Computed values

9R-BaRuO3, -2.4% uniaxial strain along [11-20] | HSE06 | volume 13 Å^3/atom; vs expt.: unstrained BaRuO3 (R-3m): volume = 13.78 Å³/atom (diffraction)